formula; symmetry; system; measured; method; average volume per atom [Å³ per atom]
Ba₈Bi₁₅NbO₄₈ (barium bismuth niobium oxide); #149; -; -; r2SCAN meta-GGA; 17
MnCuAl2; I4/mmm; -; -; r2SCAN meta-GGA; 13
V₃₆MoRh₁₇C₁₈ (vanadium molybdenum rhodium carbide); #187; -; -; r2SCAN meta-GGA; 11
Sr23InZr4O32; Cmmm; -; -; r²SCAN0; 17
TiV₂O₄ (titanium vanadium oxide); #227; -; -; r²SCAN+U+rVV10; 11
SrNiGe₂ (strontium nickel germanide); #63; -; -; r2SCAN meta-GGA; 20
Mg₄Mo₂O₉ (magnesium molybdenum oxide); #15; -; -; r²SCAN+U; 11
La-Ir-Ga compound LaIr₂Ga₃; #63; -; -; r2SCAN meta-GGA; 18
silver aluminum telluride; #122; -; volume 29.31 Å³/atom (diffraction); r²SCANh; 31
samarium(III) bromide; #63; -; -; r²SCAN+rVV10; 29
Mg₃MnTe₄ (magnesium manganese telluride); #31; -; -; r²SCAN+rVV10; 33
Sr₂RhHfO₆ (strontium rhodium hafnium oxide); #12; -; -; r2SCAN meta-GGA; 13
Ca-Cu compound Ca₂Cu; #62; -; -; optB86b-vdW; 29
Heusler Ni₂NbSn; -; -; volume 14.58 Å³/atom (diffraction); r2SCAN meta-GGA; 15
niobium; -; nonmagnetic calculation; Nb (Im-3m): volume 17.98 Å³/atom (diffraction); r²SCAN+D4; 18
magnesium arsenate; #64; -; -; r²SCAN+U; 11
Dy-Cr-Al compound DyCr₄Al₈; #139; -; -; DFT-LDA; 15
MgCdSi₂P₄; #82; -; -; r²SCAN+rVV10; 21
ScRhSi₂ (scandium rhodium silicide); #62; -; volume 15.06 Å³/atom (diffraction); r²SCAN+rVV10; 15
cesium strontium chloride; #62; -; -; r²SCAN+rVV10; 35
La₄Ti₃O₁₂ (lanthanum titanium oxide); #148; -; volume 12.33 Å³/atom (diffraction); HSEsol; 12
Sc₁₅IrGe₃₂ (scandium iridium germanide); #8; -; -; r2SCAN meta-GGA; 18
anti-B-sesquioxide-type magnesium nitride; #12; -; -; r2SCAN meta-GGA; 12
In₅S₇ (indium sulfide); #12; -; -; r2SCAN meta-GGA; 23